First-principles data

L12 ZnPt3 (Pm-3m) by MACE-MPA-0 (machine-learned potential) -> average volume per atom 15.1 Å³ per atom; vs measured: volume 14.75 Å³/atom (diffraction)
MnVO4 (Cmcm), +3% uniaxial strain along [100] by BLYP -> magnetic moment per atom 0.35 μB per atom